DFT results

r2SCAN gives hexagonal TiMnSi (P-62m, hexagonal) a formation energy of -0.7 eV/atom.
r²SCAN+U predicts that monoclinic Sr2CePtO6 (P21/c, monoclinic) has a formation energy of -2.7 eV/atom.
r2SCAN gives ScTiN2 (P4/nmm) a formation energy of -2.0 eV/atom.
Experiment gives Gd2O3 (Ia-3) a volume of 15.80 Å³/atom (293 K, diffraction). r2SCAN gives Gd2O3 (R-3m) a volume of 14 Å³/atom.